compound	space group	case	method	atomic volume [Å³/atom]	measured
Na2SrO2	P-3m1, No. 164	-	SevenNet-l3i5 (machine-learned potential)	15.6	-
hafnium tin carbide	R3m, No. 160	-	hybrid DFT (HSE06)	17.4	-
Sn7C	Pmm2, No. 25	-0.75% [001] uniaxial strain	DFT (r2SCAN)	29.5	-
baddeleyite titanium dioxide	-	-	DFT (r2SCAN)	9.7	volume = 8.68 Å³/atom (diffraction)
Sc6CoRu3Ni2	I4mm, No. 107	-	SevenNet-l3i5 (machine-learned potential)	16.2	-
W5Mo4	I4/mmm	at 10 GPa	DFT (r2SCAN)	15.3	-
CaSnTi2O6	Amm2, No. 38	-	DFT-LDA	12.1	-
W5Mo	P4/mmm, No. 123	-	DFT (PBEsol)	15.6	-